Computed values

fluorite-type tin dioxide
functional: PBE
remark: doubtful: the gap is so narrow that the bands may be crossed or inverted
calculated smallest direct gap: 1.442 eV
experiment: SnO2 (P42/mnm): band gap 3.5 eV (n-type electrode)

o-hafnium oxide [Pca21, #29], under biaxial strain of +2.4% in the (010) plane
functional: GW (G0W0@PBE)
calculated band gap E_g: 5.99 eV
experiment: unstrained HfO2 (phase not stated): band gap 5.9 eV

Sn3SiGe4 [P3m1, #156]
functional: PBE
electronic density of states near the Fermi level (within about 0.2 eV): 0.177 states/eV per atom

KLi2BN2 [I4/mmm, #139], under biaxial strain of +1.5% in the (110) plane
functional: GW (G0W0@PBE)
calculated band gap E_g: 5.20 eV

InB3N3As [Pmm2, #25]
functional: HSE06@PBE
calculated smallest direct gap: 1.650 eV

Sn4Se5S3 [Cm, #8], uniaxial [100] strain of +1%
functional: PBE+D3
calculated smallest direct gap: 0.399 eV

CdZnO2 [P3m1, #156]
functional: PBE
formation energy: -1.18 eV atom⁻¹

Hf3WSi8 [Amm2]
functional: r2SCAN
calculated band gap E_g: 0.00 eV

HfZr2TiSi4 [Pmm2, #25], at 9 GPa
functional: r2SCAN
remark: doubtful: the cell's symmetry or starting geometry may have kept it from a lower structure
maximum distance from Hf to its first-shell neighbors: 2.931 Å
volumetric strain: -7.864 %

beryllium sulfate [I-4, #82], uniaxial [110] strain of -2%
functional: PBE+D3(BJ)
ΔE vs. the undeformed cell: 1.008 meV atom⁻¹
axial stress under uniaxial loading (tensile positive): -1.109 GPa

Pt8GeSi3 [P2/m, #10]
functional: PBEsol
volume: 15.6 Å3/atom

4H diamond (carbon)
functional: PBE
mass per unit volume: 3.498 g/cc
average nearest-neighbor distance: 1.544 Å
cell length a: 2.518 Å
c: 8.305 Å
⟨d_NN⟩ (C site, 4-fold coordination): 1.547 Å
experiment: C (phase not stated): density 2.27 g/cm³

ZnGeTi2O6 [R3], -1% biaxial strain in the (0001) plane
functional: PBE
electron effective mass m*: 1.73 m_e

FeSe [R-3m]
functional: PBEsol
volume: 15.4 Å3/atom
experiment: FeSe (P4/nmm): volume 19.68 Å³/atom (293 K, diffraction)

GaAlNAs [P3m1, #156], under biaxial strain of -0.8% in the (0001) plane
functional: PBEsol
electronic density of states near the Fermi level (within about 0.2 eV): 0.118 states/eV per atom
ΔE vs. the undeformed cell: 1.321 meV atom⁻¹
mean in-plane normal stress in the tension-positive convention: -1.687 GPa

Ge5SSeTe3 [Cm]
functional: HSEsol
calculated smallest direct gap: 0.949 eV

Hf2ZrTi2N5 [Imm2, #44], under biaxial strain of -1.6% in the (100) plane
functional: MACE-MPA-0 (machine-learned potential)
ΔE vs. the undeformed cell: 8.564 meV atom⁻¹
mean in-plane normal stress in the tension-positive convention: -7.922 GPa

YMn2Ge2C [P4/mmm, #123], alternating spin-up and spin-down (110) planes
functional: r2SCAN
total magnetic moment per atom: 0.00 μB/atom

InAlSb2 [Cm, #8], under biaxial strain of -0.75% in the (010) plane
functional: optB88-vdW
directionally averaged hole effective mass (harmonic mean): 0.120 m_e

MoW3Se8, sheet, +2% biaxial strain in its plane
functional: GFN1-xTB (tight binding)
ΔE vs. the undeformed cell: 8.731 meV atom⁻¹
mean in-plane 2D stress (positive = tensile): 2.142 N/m

Bi2RuGaO6 [P4/mmm, #123], at 8 GPa
functional: vdW-DF-C09
total magnetic moment per atom: 0.07 μB/atom

Ba3TaHf2O9 [P4/mmm, #123]
functional: r2SCAN
remark: doubtful
electronic density of states near the Fermi level (within about 0.4 eV): 0.148 states/eV per atom

PbSrRu2O6 [Fm-3m, #225], at 1.5 GPa
functional: PBEsol
volume: 12.0 Å3/atom

HfZrSn2O8 [P-4m2]
functional: PBEsol
min. optical phonon freq. at Γ (imag. as negative): 38.61 1/cm
average high-frequency dielectric constant: 4.200
static refractive index n(0) averaged over directions: 2.049
birefringence (n_e − n_o): 0.010